Calculated properties

crystal  symmetry  case  theory  remark  result  measured
NpFe2  Fd-3m  -  r²SCAN-L  -  density of states within about 0.2 eV of the Fermi level 2.199 states/eV per atom; spin polarisation near the Fermi level -39.51 %; largest spin moment on one atom 1.127 μB  ordered moment = 1.35 μB (polycrystal, for Fe, neutron diffraction)
rutile vanadium dioxide  P42/mnm  -  SevenNet-l3i5 (machine-learned potential)  doubtful: it relaxed to a cell whose proportions differ from the given one's by over 8%  volume 10 Å³ per atom  volume = 9.77 Å³/atom (diffraction)
silicon diselenide  P-3m1  +0.75% biaxial strain in the (0001) plane  HSE06+D3  -  strain normal to the (0001) plane -0.305 %  -
Ni2Sc7Te2  Imm2  +3% uniaxial strain along [100]  r2SCAN  -  longest distance from Ni to its first shell of neighbours 3.007 Å; mean transverse strain -0.959 %  -